Calculated properties

## YOBiS2 in P4/nmm, tetragonal
HSE results
remark: doubtful: the k-points may have missed a band edge, or a crossing of bands
theoretical minimum direct energy gap: 1.222 eV

## Zn5S3SeTe in Imm2, orthorhombic
HSE results
theoretical minimum direct energy gap: 2.196 eV

## InGaS2, sheet
revTPSS results
theoretical minimum direct energy gap: 2.403 eV

## GaB4P5 in Cm, monoclinic, (001) plane strained biaxially by +1.2%
GFN1-xTB (tight binding) results
theoretical minimum direct energy gap: 1.101 eV

## CeOS in F-43m, cubic
GGA-PBEsol results
theoretical minimum direct energy gap: 1.254 eV

## SrO2 (strontium peroxide) in I4/mmm, tetragonal
r²SCAN results
theoretical minimum direct energy gap: 3.495 eV

## PbGe2SiO8 in C2, monoclinic, using the SnGe2SiO8 cell parameters
GGA-PBE results
theoretical minimum direct energy gap: 1.632 eV

## Si2N2O (disilicon dinitride oxide) in Cmc2_1, orthorhombic, -3.6% (010) biaxial strain, out-of-plane dimension fixed
HSE06@PBE results
theoretical minimum direct energy gap: 7.266 eV

## cubic perovskite lead metastannate, at p = 2.5 GPa
DFT-LDA results
theoretical minimum direct energy gap: 2.953 eV
lab value: PbSnO3 (Fd-3m) at ambient pressure: band gap = 2.8 eV (powder, UV-vis diffuse reflectance)

## vacancy-ordered double perovskite cesium hexachlorostannate, (110) plane strained biaxially by -3%
HSE06@PBE results
theoretical minimum direct energy gap: 3.883 eV
lab value: unstrained Cs2SnCl6 (Fm-3m): optical gap = 4.53 eV (powder, diffuse reflectance)

## ZrI4 (zirconium tetraiodide) in P2/c, monoclinic, at p = 6 GPa
r²SCAN+D3(BJ) results
theoretical minimum direct energy gap: 1.433 eV

## Ba2HfTiO6 in Fm-3m, cubic
TPSS results
theoretical minimum direct energy gap: 2.489 eV

## rock-salt gallium nitride in Fm-3m, cubic
PW91 results
theoretical minimum direct energy gap: 2.390 eV
lab value: GaN (hexagonal, P63mc): band gap = 3.4 eV

## baddeleyite (zirconia), +1.2% [010]/[001] shear strain
GGA-PBEsol results
theoretical minimum direct energy gap: 3.517 eV
lab value: unstrained ZrO2 (monoclinic, P21/c): smallest direct gap = 5.3 eV (electron energy loss spectroscopy)

## MgCd2Zn3O6 in Cm, +3% uniaxial strain along [001]
GGA-PBEsol results
theoretical minimum direct energy gap: 0.384 eV

## GeSb2STe3, 2D sheet, uniaxially strained in-plane by +1.5%, normal to a shortest lattice vector
GLLB-SC results
theoretical minimum direct energy gap: 0.798 eV

## Bi2O3 in P-3m1
GW (G₀W₀@PBE) results
theoretical minimum direct energy gap: 2.015 eV
lab value: Bi2O3 (β, tetragonal, P-421c): band gap = 2.58 eV

## MgZnO2 in Pmn2_1, orthorhombic
GW (G₀W₀@PBE) results
theoretical minimum direct energy gap: 3.493 eV
lab value: MgZnO2 (alloy, P63mc): band gap = 4.5 eV (film)

## K4AgAuBi2 in C2/m, monoclinic, (100) plane strained biaxially by +1%
r²SCAN results
theoretical minimum direct energy gap: 1.404 eV

## Zn6SeTe5 in P3m1, trigonal
PBE0@PBE results
theoretical minimum direct energy gap: 2.269 eV

## KLaZr2O6 in Fm-3m, cubic
r²SCAN results
theoretical minimum direct energy gap: 3.040 eV

## BAlAsBi in P3m1, trigonal
PBE0 results
theoretical minimum direct energy gap: 1.170 eV

## Pb4SSeTe2 in R3m, rhombohedral, (0001) plane strained biaxially by +2%
HSE results
remark: doubtful: the step to a band edge, which was taken from another method's bands, may not hold here
theoretical minimum direct energy gap: 0.820 eV

## ZrTiO4 (zirconium titanate) in Cmmm, orthorhombic, (001) plane strained biaxially by +2%
GGA-PBEsol results
theoretical minimum direct energy gap: 2.186 eV
lab value: unstrained ZrTiO4 (alloy, Pbcn): band gap = 3.65 eV (diffuse reflectance at room temperature)

## chalcopyrite CuInSe2 in I-42d
HSE results
theoretical minimum direct energy gap: 0.750 eV
lab value: band gap = 1.0 eV (chalcopyrite, direct)

## ScSi2TaO8 in I-4m2, tetragonal
optB86b-vdW results
theoretical minimum direct energy gap: 3.811 eV

## Y2Sc3N5 in C2/m, monoclinic, +1.5% (001) biaxial strain, out-of-plane dimension fixed
GGA-PBE results
remark: doubtful: the gap is so narrow that the bands may be crossed or inverted
theoretical minimum direct energy gap: 0.752 eV

## GeSiO4 in P321, trigonal, at p = 6 GPa
GGA-PBEsol results
theoretical minimum direct energy gap: 4.211 eV

## PbSrSn2O6 in Pmm2
HSE06@PBE results
theoretical minimum direct energy gap: 3.370 eV

## cubic perovskite cesium magnesium fluoride, under uniaxial strain of -1.5% in the [111] direction
GGA-PBE results
theoretical minimum direct energy gap: 6.582 eV

## BiSbSe2Te in R3m, rhombohedral
GW (G₀W₀@PBE) results
theoretical minimum direct energy gap: 0.572 eV
lab value: BiSbSe2Te (tetradymite solid solution, R-3m): band gap = 0.3 eV (77 K, scanning tunneling spectroscopy)

## SiCO4 in Cmmm, at 3 GPa
GW (G₀W₀@PBE) results
theoretical minimum direct energy gap: 3.918 eV